Relaxed structures from a DFT study of Ce on B's site in BN (P63/mmc)

They can include metastable forms and reference structures, such as a clean host or a free molecule. Learned potentials proposed many of the starting structures, and made any amorphous part.

A periodic cell (B47CeN48, charge -2, atomic moments summing to 2 μB), relaxed in r2SCAN+rVV10 with forces of up to 0.31 eV/Å left:
96
Lattice="3.7508 -6.4965 6.5286 -7.5016 0 6.5286 -5.001 -8.662 0" pbc="T T T"
N -6.346 -7.993 1.601
B -0.008 -2.891 1.621
N -0.002 -1.458 1.601
B -1.273 -0.718 1.629
B -3.728 -9.392 1.665
N -1.257 -3.624 1.706
B -2.511 -2.891 1.746
N -2.52 -1.465 1.687
N -3.657 -8.007 1.754
B -2.483 -7.263 1.845
B -1.273 -5.072 1.756
N -2.511 -5.788 1.931
N -3.751 -3.582 1.875
B -3.784 -5.024 2.12
N -5.019 -5.619 2.424
B -3.774 -12.271 4.725
N -2.515 -11.552 4.665
N 1.224 -5.047 4.695
B -2.514 -10.112 4.808
N -1.261 -9.389 4.839
B -8.761 -7.933 4.844
B -0.007 -5.77 4.839
N -5.015 -11.547 4.855
B -7.516 -10.102 4.927
B -5.013 -10.103 4.891
N -8.765 -9.382 4.888
N -6.262 -9.385 4.929
N -3.76 -9.389 4.902
B -6.256 -7.937 4.942
B -3.764 -7.94 4.938
B -1.259 -7.942 4.898
N -7.509 -7.218 4.934
N -0.01 -7.219 4.876
N -1.259 -5.052 4.932
B -1.263 -3.61 4.92
B -5.02 -1.448 4.872
N -5.009 -7.224 4.999
N -2.508 -7.221 4.954
B -7.507 -5.775 4.962
B -5.01 -5.779 4.956
B -2.511 -5.776 4.979
N -6.265 -5.054 5.044
N -3.754 -5.052 5.037
B -6.262 -3.617 4.987
B -3.761 -3.613 4.998
N -5.012 -2.892 4.97
N -2.51 -2.885 4.964
Ce -1.193 -13.183 6.893
N -3.745 -3.627 8.032
N -6.246 -12.284 8.121
B -7.493 -11.568 8.08
N -7.488 -10.127 8.12
B -6.243 -9.401 8.148
N -6.243 -7.956 8.137
N -3.76 -7.939 8.118
B -5.004 -7.223 8.099
B -2.509 -7.223 8.121
N -5.015 -5.784 8.063
N -2.516 -5.785 8.065
B -6.266 -5.065 8.11
B -3.762 -5.068 8.052
B -1.268 -5.068 8.144
N -6.255 -3.625 8.109
B -4.996 -2.91 8.089
B -4.983 -11.568 8.225
N -9.977 -10.147 8.165
N -4.998 -10.117 8.197
B -8.739 -9.406 8.183
B -3.753 -9.378 8.22
N -1.265 -7.939 8.182
B -7.49 -7.235 8.2
B -0.01 -7.227 8.201
N -7.512 -5.789 8.181
N -0.042 -5.788 8.227
B -3.767 -13.752 8.269
B -1.257 -9.373 8.327
N -8.71 -7.967 8.28
N -3.746 -12.281 8.37
N -2.52 -10.069 8.367
B -2.485 -11.517 8.601
N -3.762 -5.066 10.879
B -8.759 -12.281 10.979
B -7.524 -14.435 11.215
N -6.247 -13.706 11.247
N -7.503 -11.549 11.183
B -4.998 -5.769 11.203
B -6.245 -12.27 11.272
B -7.509 -10.112 11.333
B -3.76 -7.952 11.339
N -5.009 -7.232 11.291
N -2.511 -7.239 11.287
N -5.008 -11.548 11.43
B -5.01 -10.108 11.439
N -6.262 -9.388 11.412
B -6.254 -7.939 11.38
N -3.762 -9.392 11.457

A periodic cell (B99CeN100, atomic moments summing to 0.9 μB), relaxed in r2SCAN+rVV10 with forces of up to 0.17 eV/Å left:
200
Lattice="12.5026 0 0 6.2513 10.8276 0 0 0 13.0573" pbc="T T T"
N 12.498 3.053 1.085
N 1.368 0.653 1.249
B 13.746 3.679 1.241
B 2.54 1.418 1.326
B 11.254 3.677 1.274
N 11.143 0.662 1.367
B 9.969 1.424 1.397
N 2.485 2.893 1.417
N 13.767 5.108 1.427
B 7.54 10.088 1.396
B 17.469 10.092 1.436
N 3.794 0.719 1.469
N 8.713 0.723 1.495
N 10.015 2.896 1.459
N 11.236 5.108 1.452
B 12.502 5.804 1.489
N 6.253 9.39 1.519
N 8.78 9.359 1.521
N 16.228 9.36 1.52
B 10.018 10.103 1.535
B 14.992 10.106 1.542
N 6.251 0.729 1.628
B 5.013 1.45 1.573
B 7.489 1.45 1.584
N 4.998 2.896 1.611
N 7.504 2.896 1.622
B 3.74 3.612 1.557
B 6.251 3.616 1.643
B 8.761 3.614 1.579
N 3.749 5.058 1.605
N 8.752 5.059 1.624
B 5.001 5.778 1.646
B 9.995 5.797 1.587
B 15.009 5.796 1.563
N 5.001 7.22 1.637
N 7.502 7.22 1.647
N 12.504 7.236 1.619
N 15.002 7.228 1.633
B 6.252 7.949 1.61
B 8.758 7.937 1.617
B 11.254 7.949 1.637
B 13.753 7.95 1.626
B 16.248 7.937 1.602
N 11.262 9.387 1.633
N 13.747 9.388 1.626
B 12.504 10.113 1.627
N 6.251 5.058 1.668
B 7.501 5.778 1.656
N 10.004 7.228 1.654
Ce 12.571 1.595 2.732
B 6.251 0.719 4.892
N 4.997 1.441 4.917
N 7.503 1.442 4.914
B 5.001 2.885 4.92
B 7.501 2.885 4.916
N 6.25 3.607 4.896
B 3.749 5.052 4.925
B 6.251 5.051 4.894
B 8.752 5.052 4.918
N 4.999 5.773 4.9
N 7.502 5.773 4.896
N 10.005 5.771 4.916
N 15 5.771 4.924
B 5 7.217 4.92
B 7.502 7.217 4.918
B 10.003 7.218 4.893
B 12.502 7.219 4.894
B 15.001 7.218 4.898
N 8.751 7.941 4.917
N 11.252 7.939 4.883
N 13.752 7.939 4.886
N 16.253 7.94 4.919
B 11.253 9.382 4.89
B 13.752 9.383 4.891
N 9.999 10.105 4.947
N 12.502 10.105 4.882
N 15.005 10.105 4.943
B 3.753 0.717 4.986
B 8.749 0.718 4.977
N 3.747 3.606 4.964
N 8.754 3.606 4.956
B 11.253 5.055 4.986
B 13.752 5.056 4.993
N 12.502 5.772 4.951
N 6.251 7.94 4.958
B 8.755 9.381 4.985
B 16.25 9.38 4.982
N 2.495 1.44 5.121
N 10.004 1.441 5.105
B 2.507 2.89 5.088
B 9.995 2.888 5.074
N 11.256 3.604 5.114
N 13.75 3.605 5.126
B 6.249 9.374 5.076
N 7.5 10.106 5.121
N 17.504 10.104 5.112
B 1.263 0.708 5.299
B 11.239 0.71 5.266
B 12.502 2.899 5.304
N 12.501 1.438 5.415
N 3.756 0.73 8.203
N 6.256 0.731 8.167
N 8.756 0.73 8.207
B 2.507 1.452 8.244
B 5.006 1.452 8.185
B 7.505 1.452 8.186
B 10.005 1.452 8.245
N 2.506 2.896 8.225
N 5.006 2.896 8.177
N 7.506 2.896 8.177
N 10.006 2.896 8.225
B 3.757 3.618 8.197
B 6.256 3.618 8.173
B 8.755 3.618 8.196
B 11.256 3.619 8.241
B 13.758 3.619 8.242
N 3.755 5.062 8.179
N 6.255 5.061 8.167
N 8.756 5.062 8.177
N 11.257 5.062 8.2
N 13.758 5.062 8.202
B 5.005 5.784 8.176
B 7.505 5.783 8.175
B 10.006 5.783 8.184
B 12.507 5.784 8.194
B 15.008 5.784 8.187
N 5.005 7.228 8.184
N 7.507 7.226 8.181
N 10.007 7.226 8.168
N 12.507 7.227 8.165
N 15.007 7.227 8.172
B 6.256 7.947 8.203
B 8.757 7.948 8.189
B 11.257 7.949 8.168
B 13.757 7.949 8.17
B 16.257 7.949 8.191
N 6.256 9.391 8.235
N 8.757 9.392 8.21
N 11.257 9.392 8.165
N 13.757 9.392 8.167
N 16.257 9.392 8.21
B 7.506 10.112 8.249
B 10.008 10.113 8.198
B 12.507 10.114 8.168
B 15.006 10.114 8.2
B 17.507 10.113 8.25
N 1.256 0.729 8.263
N 11.255 0.73 8.269
B 12.506 1.452 8.282
N 12.507 2.897 8.258
N 12.503 1.442 11.343
N 11.25 3.609 11.338
N 13.756 3.609 11.329
B 1.247 0.722 11.386
B 3.75 0.721 11.386
B 6.252 0.721 11.406
B 8.754 0.721 11.4
B 11.257 0.723 11.393
N 2.502 1.443 11.359
N 5.002 1.443 11.392
N 7.502 1.443 11.401
N 10.002 1.443 11.379
B 2.501 2.886 11.355
B 5.002 2.886 11.397
B 7.502 2.886 11.406
B 10.003 2.886 11.371
B 12.503 2.882 11.365
N 3.753 3.608 11.375
N 6.252 3.608 11.414
N 8.751 3.608 11.391
B 11.252 5.05 11.363
B 3.752 5.051 11.391
B 6.252 5.052 11.421
B 8.752 5.051 11.401
B 13.754 5.05 11.357
N 5.002 5.773 11.415
N 7.502 5.773 11.422
N 10.002 5.773 11.384
N 12.503 5.773 11.364
N 15.005 5.774 11.376
B 5.002 7.217 11.417
B 7.502 7.217 11.42
B 10.002 7.216 11.404
B 12.503 7.216 11.395
B 15.005 7.217 11.399
N 6.252 7.938 11.415
N 8.752 7.938 11.411
N 11.253 7.939 11.407
N 13.754 7.939 11.403
N 16.254 7.938 11.407
B 6.252 9.384 11.401
B 8.751 9.383 11.4
B 11.253 9.383 11.409
B 13.754 9.383 11.41
B 16.256 9.383 11.406
N 7.502 10.103 11.381
N 10.003 10.104 11.395
N 12.503 10.104 11.411
N 15.004 10.104 11.402
N 17.505 10.104 11.393

A periodic cell (B47CeN48, charge +1), relaxed in HSE06 with forces of up to 0.12 eV/Å left:
96
Lattice="3.7508 -6.4965 6.5286 -7.5016 0 6.5286 -5.001 -8.662 0" pbc="T T T"
N -3.613 -8.017 1.33
B -3.747 -5.004 1.436
B -1.295 -0.753 1.387
N -2.509 -5.783 1.528
N -3.75 -3.58 1.499
B -2.506 -2.887 1.525
N -2.528 -1.463 1.468
N 0.001 -1.43 1.501
B -1.254 -5.051 1.614
N -1.252 -3.607 1.598
B -0.001 -2.885 1.599
Ce -4.986 -7.267 2.691
B -3.751 -12.271 4.876
N -5.004 -11.544 4.919
N -2.503 -11.545 4.865
B -7.51 -10.107 4.939
B -2.493 -10.109 4.92
N -8.75 -9.382 4.893
N -1.251 -9.383 4.886
B -8.758 -7.942 4.916
B -1.244 -7.944 4.923
N -0.004 -7.218 4.865
B 0 -5.774 4.878
N -1.256 -5.052 4.919
N 1.247 -5.05 4.853
B -6.252 -3.602 4.931
B -3.754 -3.601 4.946
B -1.253 -3.608 4.917
N -5.001 -2.888 4.903
N -2.502 -2.885 4.914
B -5.005 -1.441 4.866
B -5.002 -10.113 5.014
N -6.251 -9.377 5.038
N -3.753 -9.376 5.027
N -7.494 -7.22 5.027
N -2.507 -7.22 5.036
B -7.507 -5.77 5.007
B -2.495 -5.77 5.019
N -6.246 -5.055 5.042
N -3.755 -5.055 5.048
B -6.272 -7.951 5.219
B -3.73 -7.951 5.221
B -5.001 -5.75 5.222
N -5.001 -7.217 5.307
N -2.633 -14.499 7.872
B -3.819 -13.726 7.942
N -1.261 -12.136 7.935
B -11.198 -9.43 7.925
B -9.934 -7.239 7.946
B -2.522 -11.491 7.979
N -9.968 -10.146 8.039
B -0.022 -7.221 8.042
N -0.053 -5.778 8.026
N -3.752 -12.273 8.064
N -2.526 -10.064 8.064
B -8.729 -9.398 8.091
B -1.261 -9.367 8.068
N -8.7 -7.951 8.061
N -1.266 -7.933 8.121
B -1.28 -5.052 8.138
B -4.987 -2.91 8.147
N -6.255 -12.272 8.174
B -7.5 -11.553 8.192
B -5.007 -11.55 8.157
N -7.489 -10.113 8.182
N -5.002 -10.108 8.198
B -6.246 -9.387 8.216
B -3.767 -9.362 8.172
N -6.241 -7.941 8.228
N -3.761 -7.926 8.22
B -7.478 -7.217 8.177
B -5.004 -7.208 8.25
B -2.51 -7.212 8.189
N -7.507 -5.772 8.196
N -5.013 -5.768 8.239
N -2.519 -5.775 8.197
B -3.76 -5.056 8.229
B -6.261 -5.047 8.221
N -6.255 -3.606 8.178
N -3.745 -3.621 8.199
N -8.752 -13.713 11.344
B -7.505 -14.434 11.367
N -6.246 -13.715 11.384
B -8.751 -12.274 11.374
B -6.25 -12.272 11.391
N -7.499 -11.55 11.373
N -4.995 -11.552 11.431
B -7.498 -10.109 11.382
B -5 -10.105 11.399
N -6.249 -9.385 11.373
N -3.748 -9.386 11.398
B -6.251 -7.941 11.372
B -3.751 -7.939 11.367
N -5.002 -7.219 11.363
N -2.5 -7.218 11.364
B -4.999 -5.773 11.369

A periodic cell (B47CeN48, net moment 1 μB), relaxed in HSE06 with forces of up to 0.18 eV/Å left:
96
Lattice="3.7508 -6.4965 6.5286 -7.5016 0 6.5286 -5.001 -8.662 0" pbc="T T T"
N -3.603 -8.019 1.202
B -1.304 -0.736 1.304
B -3.762 -5.009 1.398
N 0.001 -1.425 1.445
N -2.507 -5.782 1.492
N -3.75 -3.575 1.507
B -2.508 -2.884 1.525
B -1.262 -5.053 1.6
N -1.251 -3.605 1.587
B -0.004 -2.871 1.577
Ce -5.002 -7.313 2.71
N 1.246 -5.049 4.837
B -3.75 -12.27 4.874
N -5.004 -11.543 4.925
N -2.504 -11.543 4.863
B -2.497 -10.108 4.938
N -8.749 -9.382 4.904
N -1.252 -9.382 4.902
B -8.755 -7.94 4.925
B -1.247 -7.942 4.944
N -0.005 -7.217 4.87
B 0.001 -5.773 4.877
N -1.255 -5.051 4.928
B -6.251 -3.605 4.939
B -1.252 -3.607 4.926
N -5 -2.889 4.912
N -2.502 -2.885 4.931
B -5.004 -1.441 4.868
B -7.508 -10.105 4.961
B -5.002 -10.112 5.04
N -7.493 -7.218 5.05
B -7.507 -5.769 5.021
B -2.495 -5.769 5.045
B -3.753 -3.603 4.965
N -6.251 -9.378 5.075
N -3.754 -9.375 5.065
N -2.506 -7.219 5.076
N -6.246 -5.056 5.063
N -3.753 -5.053 5.081
B -5.001 -5.755 5.245
B -6.268 -7.947 5.25
B -3.734 -7.948 5.262
N -5.001 -7.215 5.37
N -2.644 -14.504 7.709
N -1.259 -12.128 7.842
B -3.807 -13.74 7.869
B -2.503 -11.498 7.94
B -11.191 -9.409 7.862
B -9.948 -7.25 7.898
N -3.751 -12.276 8.024
N -9.963 -10.147 8.033
N 1.217 -7.96 7.985
B -0.023 -7.22 8.041
N -0.058 -5.778 8.016
N -2.526 -10.061 8.072
B -8.728 -9.397 8.098
B -1.26 -9.368 8.082
N -8.697 -7.952 8.067
N -1.27 -7.93 8.142
B -1.277 -5.053 8.146
N -6.252 -12.272 8.18
B -7.497 -11.556 8.207
B -4.994 -11.558 8.151
N -7.486 -10.115 8.201
N -5.001 -10.11 8.212
B -6.244 -9.388 8.237
B -3.763 -9.366 8.191
N -3.762 -7.927 8.25
B -7.482 -7.218 8.191
B -2.512 -7.211 8.213
N -7.506 -5.771 8.2
N -2.52 -5.773 8.219
B -3.76 -5.054 8.25
B -6.263 -5.043 8.23
N -6.256 -3.604 8.176
N -3.745 -3.62 8.216
B -4.989 -2.904 8.152
N -6.241 -7.941 8.256
B -5.004 -7.208 8.275
N -5.013 -5.767 8.261
N -8.751 -13.713 11.339
N -5.001 -7.22 11.348
B -7.504 -14.434 11.375
N -6.243 -13.714 11.375
B -8.751 -12.275 11.381
B -6.251 -12.272 11.389
N -4.995 -11.551 11.43
N -7.499 -11.548 11.367
B -7.5 -10.108 11.386
B -5 -10.105 11.397
N -6.25 -9.384 11.371
N -3.747 -9.387 11.394
B -6.25 -7.94 11.369
B -3.75 -7.939 11.36
N -2.498 -7.22 11.353
B -4.997 -5.771 11.374

A periodic cell (B47CeN48, charge -1, net moment 2 μB), relaxed in HSE06 with forces of up to 0.11 eV/Å left:
96
Lattice="3.7508 -6.4965 6.5286 -7.5016 0 6.5286 -5.001 -8.662 0" pbc="T T T"
B -1.265 -5.061 1.712
N -1.254 -3.612 1.683
B -2.505 -2.881 1.728
B -0.004 -2.879 1.671
N -2.525 -1.46 1.735
N -3.748 -3.572 1.785
N 0.006 -1.44 1.772
B -1.288 -0.721 1.829
B -3.695 -9.416 1.918
N -6.369 -7.996 1.903
N -2.508 -5.784 1.852
B -3.769 -5.006 1.931
B -2.45 -7.263 1.958
N -5.018 -5.62 2.016
N -3.6 -8.039 2.115
N -2.501 -11.553 4.749
N 1.233 -5.046 4.745
B -3.763 -12.276 4.779
B -8.749 -7.939 4.839
B 0 -5.769 4.843
B -5.005 -1.443 4.833
N -5.004 -11.547 4.877
B -7.502 -10.103 4.913
B -5.002 -10.104 4.915
B -2.503 -10.108 4.865
N -8.757 -9.381 4.87
N -6.253 -9.383 4.933
N -3.749 -9.389 4.938
N -1.249 -9.388 4.882
B -6.248 -7.937 4.915
B -3.753 -7.939 4.922
B -1.248 -7.938 4.912
N -7.507 -7.218 4.914
N 0.001 -7.219 4.872
B -7.501 -5.776 4.906
B -5.002 -5.78 4.928
B -2.502 -5.775 4.938
N -6.255 -5.053 4.94
N -1.253 -5.051 4.907
B -6.253 -3.613 4.897
B -3.753 -3.609 4.932
B -1.253 -3.609 4.906
N -5.005 -2.884 4.904
N -2.503 -2.884 4.93
N -5.002 -7.219 4.96
N -2.497 -7.218 4.951
N -3.752 -5.051 4.951
Ce -1.1 -13.703 6.99
B -3.762 -5.061 8.05
N -6.253 -12.274 8.101
B -7.497 -11.557 8.083
N -7.488 -10.117 8.12
N -5.002 -10.105 8.133
B -6.245 -9.388 8.114
N -6.239 -7.944 8.108
N -3.762 -7.925 8.094
B -5.005 -7.209 8.079
B -2.509 -7.216 8.091
N -5.015 -5.771 8.057
N -2.517 -5.777 8.059
B -6.265 -5.051 8.112
B -1.27 -5.056 8.113
N -6.255 -3.611 8.133
N -3.744 -3.624 8.058
B -4.99 -2.91 8.136
B -4.995 -11.553 8.156
B -8.732 -9.4 8.227
B -3.764 -9.361 8.157
B -1.259 -9.367 8.248
N -1.264 -7.931 8.153
B -7.48 -7.223 8.18
B -0.014 -7.218 8.207
N -7.508 -5.777 8.164
N -0.047 -5.777 8.214
B -3.783 -13.739 8.325
N -3.755 -12.266 8.264
N -9.964 -10.154 8.258
N -2.527 -10.055 8.267
N -8.696 -7.957 8.293
B -2.505 -11.496 8.394
N -8.748 -13.711 10.937
B -7.494 -14.436 11.059
B -8.751 -12.266 11.095
N -5.003 -7.239 11.249
N -2.505 -7.215 11.238
N -6.255 -13.713 11.251
B -6.245 -12.266 11.289
N -7.501 -11.553 11.257
B -3.762 -7.951 11.274
B -6.248 -7.943 11.348
B -4.992 -5.771 11.271
N -5.003 -11.55 11.395
B -7.503 -10.105 11.361
B -5.004 -10.108 11.389
N -6.254 -9.39 11.383
N -3.752 -9.389 11.378

A periodic cell (B47CeN48, charge -2, net moment 3 μB), relaxed in HSE06:
96
Lattice="3.7508 -6.4965 6.5286 -7.5016 0 6.5286 -5.001 -8.662 0" pbc="T T T"
B -3.758 -5.003 1.082
N -2.511 -5.78 1.327
N -3.651 -7.995 1.532
B -1.268 -5.064 1.521
B -3.725 -9.387 1.584
N -1.255 -3.62 1.577
B -2.512 -2.898 1.558
B -0.004 -2.883 1.634
N -2.525 -1.471 1.58
N -0.003 -1.451 1.619
B -1.277 -0.719 1.556
Ce -5.04 -6.666 2.761
B -3.741 -12.27 4.921
N -5.009 -11.558 4.868
B -7.501 -10.11 4.91
B -5.009 -10.117 4.919
B -2.512 -10.126 4.927
N -8.754 -9.388 4.899
N -3.762 -9.389 4.931
N -1.251 -9.391 4.912
B -1.245 -7.953 4.923
B -8.763 -7.937 4.931
N 0.004 -7.225 4.882
B 0.014 -5.779 4.908
N -1.246 -5.059 4.922
N 1.253 -5.061 4.924
B -6.249 -3.617 4.94
B -1.249 -3.615 4.893
N -4.999 -2.895 4.927
N -2.504 -2.898 4.898
B -5.003 -1.445 4.896
N -2.52 -11.548 4.976
N -6.258 -9.402 4.957
B -6.246 -7.943 4.98
B -3.753 -7.948 5.049
N -7.515 -7.214 4.984
N -2.492 -7.22 5.007
B -7.513 -5.78 4.981
B -2.485 -5.781 5.016
N -6.247 -5.061 5.047
B -3.749 -3.616 4.957
N -3.745 -5.062 5.066
B -4.997 -5.784 5.239
N -5.001 -7.231 5.279
B -1.253 -12.262 5.473
N -1.249 -12.044 7.081
B -2.477 -11.512 7.7
B -3.784 -13.755 7.932
N -3.748 -12.283 7.87
B -9.98 -7.262 7.949
N -2.605 -14.489 8
N -2.515 -10.077 7.998
N -0.007 -10.097 7.985
B -1.263 -9.376 8.031
N -0.053 -5.789 8.044
N -6.246 -12.285 8.145
B -4.983 -11.569 8.054
N -9.978 -10.143 8.136
N -4.996 -10.119 8.13
B -8.739 -9.403 8.133
B -3.751 -9.383 8.131
N -8.709 -7.96 8.057
B -7.486 -7.234 8.14
B -0.013 -7.227 8.105
B -1.275 -5.066 8.136
B -7.493 -11.566 8.199
N -7.489 -10.125 8.182
B -6.242 -9.402 8.18
N -6.24 -7.955 8.215
N -3.757 -7.942 8.234
N -1.263 -7.943 8.151
B -5.002 -7.225 8.242
B -2.508 -7.226 8.209
N -7.511 -5.786 8.158
N -2.522 -5.786 8.218
B -6.266 -5.058 8.224
N -6.253 -3.619 8.203
N -3.744 -3.628 8.219
B -4.991 -2.907 8.203
N -5.015 -5.781 8.261
B -3.763 -5.063 8.254
B -6.262 -12.267 11.444
N -4.995 -11.55 11.397
B -7.498 -10.124 11.417
B -4.999 -10.11 11.379
N -6.244 -9.386 11.351
N -3.744 -9.393 11.398
B -6.242 -7.945 11.379
B -3.747 -7.945 11.406
N -4.995 -7.228 11.399
N -2.499 -7.227 11.415
B -7.523 -14.434 11.505
N -6.256 -13.717 11.461
N -7.484 -11.544 11.501
B -4.979 -5.774 11.502
N -8.752 -13.732 11.592

A periodic cell (B47CeN48, charge -3, net moment 4 μB), relaxed in HSE06 with forces of up to 0.17 eV/Å left:
96
Lattice="3.7508 -6.4965 6.5286 -7.5016 0 6.5286 -5.001 -8.662 0" pbc="T T T"
B -3.804 -5.023 1.176
N -3.655 -8.012 1.415
N -2.527 -5.791 1.382
B -3.727 -9.391 1.527
B -1.286 -5.073 1.548
B -1.277 -0.715 1.518
N -1.264 -3.626 1.579
B -2.522 -2.893 1.553
B -0.013 -2.889 1.619
N -2.524 -1.464 1.578
N -0.005 -1.459 1.575
Ce -4.998 -6.734 2.752
B -3.738 -12.267 4.906
N -5.006 -11.556 4.858
N -2.518 -11.549 4.948
B -7.5 -10.109 4.913
B -5.003 -10.113 4.904
B -2.514 -10.125 4.917
N -8.756 -9.392 4.92
N -6.257 -9.399 4.945
N -3.76 -9.391 4.91
N -1.251 -9.391 4.915
N 0.009 -7.222 4.906
B 0.016 -5.777 4.917
N -1.24 -5.055 4.923
N 1.255 -5.059 4.921
B -6.255 -3.623 4.928
B -3.744 -3.622 4.947
B -1.244 -3.613 4.888
N -5 -2.901 4.924
N -2.5 -2.896 4.897
B -5.003 -1.451 4.903
B -8.764 -7.936 4.962
B -6.246 -7.936 4.983
B -3.758 -7.936 4.986
B -1.246 -7.949 4.956
N -7.525 -7.218 5.029
B -7.516 -5.777 4.974
B -2.483 -5.78 5.012
N -6.264 -5.059 5.028
N -2.478 -7.219 5.052
N -3.734 -5.058 5.05
B -4.999 -5.784 5.189
N -5.002 -7.228 5.264
B -1.254 -12.255 5.473
N -1.256 -12.053 7.051
B -2.458 -11.513 7.708
N -2.597 -14.492 7.938
B -3.771 -13.75 7.95
N -3.734 -12.276 7.899
N -2.51 -10.068 7.982
N -0.011 -10.081 7.983
B -1.258 -9.365 8.026
B -9.984 -7.268 7.963
B -4.971 -11.566 8.072
N -9.979 -10.147 8.13
N -4.992 -10.115 8.135
B -8.74 -9.405 8.146
B -3.743 -9.379 8.123
N -8.709 -7.964 8.1
B -0.011 -7.22 8.119
N -0.045 -5.78 8.081
N -6.241 -12.279 8.159
B -7.491 -11.565 8.206
N -7.486 -10.124 8.19
B -6.238 -9.4 8.187
N -6.239 -7.954 8.223
N -3.755 -7.937 8.233
N -1.264 -7.929 8.156
B -7.489 -7.236 8.164
B -5 -7.223 8.244
B -2.508 -7.217 8.206
N -7.516 -5.787 8.175
N -2.519 -5.776 8.228
B -6.269 -5.061 8.228
B -1.268 -5.06 8.158
N -6.257 -3.623 8.198
N -3.744 -3.626 8.222
B -4.994 -2.908 8.201
N -5.014 -5.779 8.272
B -3.762 -5.061 8.259
B -6.269 -12.266 11.446
N -5.003 -11.549 11.397
B -7.501 -10.126 11.418
B -5.004 -10.111 11.38
N -6.247 -9.385 11.356
N -3.748 -9.393 11.393
B -6.243 -7.944 11.39
B -3.748 -7.946 11.405
N -4.995 -7.228 11.399
N -2.5 -7.231 11.417
B -7.524 -14.434 11.51
N -6.26 -13.717 11.473
N -7.49 -11.546 11.478
B -4.977 -5.773 11.5
N -8.753 -13.731 11.577

A periodic cell (B47CeN48, charge -3, net moment 2 μB), relaxed in HSE06 with forces of up to 0.31 eV/Å left:
96
Lattice="3.7508 -6.4965 6.5286 -7.5016 0 6.5286 -5.001 -8.662 0" pbc="T T T"
B -3.796 -5.028 1.201
N -2.513 -5.791 1.379
B -1.277 -5.072 1.536
B -3.727 -9.388 1.607
N -3.646 -8.001 1.572
N -1.261 -3.623 1.582
B -2.521 -2.893 1.55
B -0.012 -2.884 1.638
N -2.526 -1.465 1.58
N -0.006 -1.453 1.629
B -1.279 -0.708 1.565
Ce -5.05 -6.617 2.807
B -3.739 -12.27 4.929
N -5.007 -11.56 4.872
B -7.494 -10.109 4.892
B -5.01 -10.118 4.919
B -2.516 -10.127 4.936
N -8.753 -9.388 4.882
N -6.255 -9.405 4.937
N -3.763 -9.393 4.936
N -1.252 -9.39 4.912
B -1.25 -7.952 4.912
B -8.757 -7.935 4.917
B -6.223 -7.938 4.894
N -7.512 -7.213 4.948
N 0.003 -7.225 4.879
B 0.013 -5.779 4.908
N -1.244 -5.059 4.911
N 1.254 -5.062 4.934
B -6.249 -3.624 4.912
B -3.747 -3.621 4.926
B -1.247 -3.614 4.883
N -4.998 -2.895 4.909
N -2.501 -2.898 4.879
B -5 -1.449 4.884
N -2.521 -11.549 4.983
B -3.769 -7.946 5.016
N -2.496 -7.219 4.978
B -7.514 -5.781 4.957
B -2.488 -5.78 4.986
N -6.252 -5.059 5.027
N -3.742 -5.059 5.048
B -4.995 -5.793 5.226
N -5.001 -7.229 5.298
B -1.253 -12.257 5.507
N -1.253 -12.066 7.085
B -2.459 -11.523 7.74
B -3.773 -13.753 7.947
N -3.746 -12.282 7.894
N -2.598 -14.484 8.003
N -2.512 -10.072 7.982
N -0.009 -10.082 7.972
B -1.26 -9.369 8.012
B -9.979 -7.264 7.993
N -0.049 -5.785 8.042
N -6.246 -12.284 8.145
B -4.978 -11.57 8.061
N -9.976 -10.146 8.148
N -4.993 -10.119 8.129
B -8.735 -9.408 8.14
B -3.743 -9.382 8.117
N -8.703 -7.968 8.069
N -1.266 -7.933 8.133
B -7.484 -7.236 8.141
B -0.013 -7.222 8.101
B -1.27 -5.065 8.132
B -7.493 -11.569 8.197
N -7.484 -10.129 8.179
B -6.236 -9.402 8.174
N -6.238 -7.956 8.211
N -3.757 -7.939 8.222
B -5.001 -7.223 8.232
B -2.509 -7.221 8.195
N -7.51 -5.787 8.162
N -2.52 -5.78 8.211
B -6.267 -5.06 8.226
N -6.258 -3.621 8.208
N -3.746 -3.628 8.217
B -4.996 -2.908 8.206
N -5.014 -5.779 8.27
B -3.762 -5.063 8.252
N -5 -11.549 11.4
B -7.5 -10.128 11.429
B -5 -10.11 11.378
N -6.247 -9.386 11.354
N -3.746 -9.393 11.383
B -6.243 -7.945 11.382
B -3.745 -7.947 11.402
N -4.995 -7.229 11.403
N -2.498 -7.228 11.412
B -7.523 -14.434 11.509
N -6.256 -13.719 11.469
B -6.267 -12.267 11.455
N -7.487 -11.546 11.507
B -4.977 -5.774 11.513
N -8.751 -13.733 11.602
